At the DFT (r2SCAN) level, Na$_3$La$_3$Sn$_2$Se$_8$ (space group R3m) shows a mass density of 4.91 g/cm^3, a ΔE vs. competing phases of 6 meV atom⁻¹ and a cohesive energy E$_c$ of 4.24 eV/atom.
According to GW (G0W0@r2SCAN), α-NaVO$_3$ has a theoretical energy band gap of 5.83 eV. In experiments on NaVO3 (C2/c), the band gap is 3.1 eV (powder, 295 K, diffuse reflectance).
At the DFT (r2SCAN) level, LiGe$_2$N$_3$ (space group Cmc2$_1$) shows a static k value of 9.1.
At the phonons alone in r2SCAN, at 300 K level, PtTl (space group P63/mmc) shows an electron MFP at 300 K from r²SCAN of 23.4 nm.
According to r2SCAN+rVV10, Gd$_3$TiBi$_5$ (space group P6$_3$/mcm) (remark: the magnetic order is undecided) has a maximum magnetic moment on an individual atom of 7.13 Bohr magnetons, a saturation magnetisation μ_0M_s of 0.34 T, a magnitude of the spin polarisation P at the Fermi energy of 10 % and an energy change from FM to the most stable non-FM ordering of -5 meV per magnetic atom.
At the DFT (r2SCAN) level, InCrHf$_2$Se$_6$ (space group R-3) shows a cell volume per atom of 28.9 Å³/atom.
According to DFT (r2SCAN), CrSeBr (space group Pmmn) has a mass density of 4.64 g/cm^3, a ΔE vs. competing phases of 5 meV atom⁻¹ and a cohesive energy E$_c$ of 3.40 eV/atom.
According to the learned potential PET-MAD, at its own relaxed structure and not DFT's, Th$_2$AlB$_2$ (space group Immm) has a V$_0$ (MLIP-relaxed structure) of 17.47 Å³/atom, a MLIP formation energy (MLIP-relaxed structures) of -0.324 eV/atom and a ML-potential decomposition energy (negative if stable, all structures relaxed with the same potential) of 178 meV atom⁻¹.
At the DFT (PBEsol) level, Sr$_2$Zn$_2$Br (space group P6$_3$/mmc) shows a net magnetization of 0.00 μ_B/atom.
According to DFT (r2SCAN), Sc$_2$NiGa (space group Fm-3m) has a maximum magnetic moment on an individual atom of 0.52 Bohr magnetons, a saturation magnetisation μ_0M_s of 0.00 T, a magnitude of the spin polarisation P at the Fermi energy of 0.0 % and an energy change from FM to the most stable non-FM ordering of -11 meV per magnetic atom.
At the r2SCAN+rVV10 level, KAgSc2O4 (space group P-3m1) shows a net magnetization of 0.00 μ_B/atom.
According to DFT (r2SCAN), ScMoC2 (space group R-3m) has an E$_{form}$ of -0.44 eV/atom.
At the RPBE level, SrCu$_2$O$_2$ (space group I4$_1$/amd) (compare: mixture) shows a GGA-RPBE energy gap of 1.73 eV. As measured, it has a band gap of 3.3 eV (tetragonal, direct).
According to DFT (r2SCAN), PdInSb (space group I4/mmm) has a width of the hyperbolic energy window of 0.00 eV and a minimum plasma frequency over polarization directions of 5.19 eV.
According to r2SCAN+rVV10, PbGeS$_3$ (space group Cc) has a net magnetization of 0.00 μ_B/atom.
At the DFT (r2SCAN) level, HfZrO$_4$ (space group P2$_1$/c) shows a theoretical Kane energy E$_P$ of the lowest direct interband transition of 0.00 eV.